Within GGA-PBEsol, ordered Mg0.75Cd0.25S (space group P-43m) (-4.5% biaxial strain in the (111) plane, other dimensions held) (remark: without LO-TO splitting) is found to have a highest Γ-point phonon frequency of 405 1/cm.

Within GGA-PBEsol, Sc2InGa3N6 (space group Pm) (+0.75% biaxial strain in the (010) plane) (remark: doubtful) is found to have an orientationally averaged effective hole mass (harmonic average) of 0.528 m_e.

Within GGA-PBEsol, K2GeAs2 (space group Ibam) is found to have a volume of 30.2 Å3/atom. Experiment gives it a volume of 30.58 Å³/atom (diffraction).

Ga2AlP3 (space group P3m1) (+1% biaxial strain in the (0001) plane) was studied in HSE06@PBE, where its computed Eg^dir equals 2.587 eV.

Within PET-OMat-S (machine-learned potential), a two-dimensional crystal of TiMoS2Se2 is found to have a heat of formation of -0.85 eV/atom.

Within PW91, Hf2ZrMoN4 (space group P2/m) is found to have a DOS within ~0.2 eV of EF of 0.267 states/eV per atom.

Within GFN1-xTB (tight binding), B3N2P (space group P-6m2) (remark: doubtful: it relaxed to a cell whose proportions differ from the given one's by over 8%) is found to have an electron effective mass m* of 0.33 m_e.

Within GGA-PBE, cubic antiperovskite MgCNi3 is found to have a cell parameter a of 3.819 angstrom, a mass density of 6.332 g/cm^3 and a mean distance to the closest neighbouring atom of 2.068 angstrom. As measured, it has a = 3.811 Å (cubic antiperovskite).

Within PBEsol+D3(BJ), AlIn2GaAs4 (space group P-42m) (+1.6% uniaxial strain along [001], other dimensions held) (remark: doubtful: the gap is so narrow that the bands may be crossed or inverted) is found to have a computed energy band gap of 0.10 eV.

zinc-blende GaAs (space group F-43m) was studied in GGA-PBE, where its hardness (Vickers, empirical estimate) equals 5.976 GPa, its longitudinal sound velocity vl (polycrystalline) equals 4.789 km s⁻¹, its polycrystalline shear wave velocity equals 2.812 km s⁻¹ and its θD^el equals 321.8 K. Experiment gives it a Knoop hardness of 750 kgf/mm² (300 K), a longitudinal speed of sound of 5.24 km/s, a transverse speed of sound of 3.35 km/s (single crystal, 300 K, piezoelectrically active shear mode) and a Debye temperature of 355 K (zincblende).

PbSn4S5 (space group I4/mmm) was studied in PET-OMAD-S (machine-learned potential), where its single-crystal elastic constant C44 equals 11.15 GPa, its νH equals 0.316, its longitudinal sound velocity vl (polycrystalline) equals 4.001 km s⁻¹, its polycrystalline shear wave velocity equals 2.075 km s⁻¹ and its θD^el equals 239.6 K.

IrRhPd2 (space group C2/m) (-3% uniaxial strain along [001], other dimensions held) was studied in GGA-PBEsol, where its DOS within ~0.2 eV of EF equals 1.408 states/eV per atom, its Fermi velocity averaged over the Fermi surface equals 3.510 10⁵ m/s, its ΔE vs. the undeformed cell equals 19.56 meV/atom and its axial stress under uniaxial loading (tensile positive) equals -15.46 GPa.

Hf3S5Se (space group P3m1) was studied in HSE06@PBE, where its computed energy band gap equals 1.27 eV. When Hf3S5Se (alloy, P-3m1) is measured, the band gap is 1.73 eV (300 K, optical absorption edge).

Y2Se2Te (space group I-4m2) (at 4 GPa) was studied in GGA-PBEsol, where its volume equals 30.6 Å3/atom.

SiO2 (space group P6_322) (+2.4% biaxial strain in the (10-10) plane) was studied in GGA-PBE, where its unit-cell edge length c equals 8.836 angstrom, its mass density equals 1.963 g/cm^3, its mean distance to the closest neighbouring atom equals 1.628 angstrom, its shortest Si nearest-neighbour distance equals 1.625 angstrom, its maximum distance from Si to its first-shell neighbors equals 1.637 angstrom and its strain along the (10-10) plane normal equals -0.274 %. As measured, unstrained SiO2 (LHP tridymite, P6322) has a = 5.05, c = 8.26 Å (high-temperature phase, listed with 400 C). As measured, unstrained SiO2 (amorphous, fused quartz fiber) has a density of 2.2 g/cm³.

AlGa2N3 (space group Cmc2_1) was studied in WC, where its computed energy band gap equals 2.65 eV. As measured, AlGa2N3 (alloy, P63mc) has a band gap of 4.09 eV (film, photoluminescence peak).

Within GGA-PBEsol, ordered Sc0.5Ga0.5N (space group R-3m) is found to have a volume of 10.3 Å3/atom.

SnWO5 (space group I4mm) (at 8 GPa) was studied in GLLB-SC, where its computed Eg^dir equals 4.957 eV.

Within GGA-PBEsol, tausonite (SrTiO3) is found to have a mass density of 5.152 g/cm^3, a mean distance to the closest neighbouring atom of 2.109 angstrom, a cell parameter a of 3.896 angstrom and an average nearest-neighbor distance at the 6-coordinate Ti site of 1.948 angstrom. In experiments on it, the density is 5.13 g/cm³ (specific gravity) and a = 3.92 Å (single crystal).

AlB2-type MgB2 (space group P6/mmm) was studied in MACE-MPA-0 (machine-learned potential), where its polycrystalline shear modulus in the Voigt-Reuss-Hill approximation equals 113.1 GPa, its aggregate Young's modulus Y (VRH) equals 274.7 GPa, its single-crystal elastic constant C11 equals 395.9 GPa, its single-crystal elastic constant C12 equals 90.70 GPa, its single-crystal elastic constant C13 equals 39.48 GPa and its single-crystal elastic constant C33 equals 326.9 GPa. As measured, it has a shear modulus of 115.3 GPa (ceramic, resonant ultrasound spectroscopy) and a Young's modulus of 272.5 GPa (ceramic, resonant ultrasound spectroscopy).

Within PET-OMAD-S+D3(BJ) (machine-learned potential), In3GaTe2Se2 (space group P3m1) (+2.4% biaxial strain in the (0001) plane) is found to have a volume of 29.8 Å3/atom.

ordered Hg0.5Zn0.5Te (space group P3m1) was studied in GGA-PBEsol, where its mass density equals 6.938 g/cm^3, its mean distance to the closest neighbouring atom equals 2.685 angstrom, its cell parameter a equals 4.434 angstrom, its unit-cell edge length c equals 7.325 angstrom and its average nearest-neighbor distance at the 4-coordinate Te site equals 2.729 angstrom.

Within revTPSS, BaSrFeBiO6 (space group F-43m) (at 8 GPa) (remark: not the ground state) is found to have a net spin moment of 0.29 μB per atom.

Within HSE06@PBE, TaSbO5 (space group I4mm) (at 1.5 GPa) is found to have a computed Eg^dir of 3.823 eV.